revPBE+D3(BJ) predicts that zinc-blende aluminum arsenide in #216 has a V/N of 22.7 Å^3/atom. Experimentally, it has a volume of 22.67 Å³/atom (diffraction). PET-OMat-S (machine-learned potential) gives B2 VRu in Pm-3m a V/N of 13.6 Å^3/atom. In the lab, VRu (Pm-3m) shows a volume of 13.37 Å³/atom (diffraction).